Simulation summary

## ruthenium manganese oxide (RuMnO4) in Pmmm, orthorhombic
DFT (PBEsol) results
mean atomic volume: 9.7 Å³/atom

## Be2YN2Cl in P-6m2, hexagonal, -0.8% biaxial strain in the (0001) plane
PET-OMat-S (machine-learned potential) results
mean atomic volume: 11.7 Å³/atom

## L12 FePt3 in Pm-3m, cubic
r2SCAN meta-GGA results
remark: not the ground state
mean atomic volume: 14.7 Å³/atom
measured: volume 14.42 Å³/atom (diffraction)

## Fe3Pt2Pd3Ni4 in P2/m
DFT (PBEsol) results
mean atomic volume: 12.7 Å³/atom

## PAsO4 in Pnma, orthorhombic, -1% biaxial strain in the (100) plane
rev-vdW-DF2 results
mean atomic volume: 12.4 Å³/atom
measured: unstrained PAsO4 (Pnma): volume 12.71 Å³/atom (diffraction)

## potassium mercury nickel fluoride (KHg3NiF9) in P-6c2, hexagonal
PBE+U results
mean atomic volume: 19.3 Å³/atom

## zinc germanium nitride in P3m1, trigonal
r²SCAN+D3(BJ) results
mean atomic volume: 11.5 Å³/atom
measured: ZnGeN2 (Pna21): volume 11.40 Å³/atom (diffraction)

## Tl2Zn3N2Te in P6/mmm, hexagonal
MACE-MPA-0 (machine-learned potential) results
mean atomic volume: 25.3 Å³/atom

## beryllium selenide in Fm-3m, cubic
DFT (PBEsol) results
mean atomic volume: 14.5 Å³/atom

## lithium bismuthate in R-3, rhombohedral
revPBE results
mean atomic volume: 13.8 Å³/atom

## Fe5Co4Mn intermetallic in P4/mmm, tetragonal
DFT (PBE) results
mean atomic volume: 11.4 Å³/atom

## Au8O3S in P-42m, +1.6% biaxial strain in the (001) plane
DFT (PBEsol) results
mean atomic volume: 18.7 Å³/atom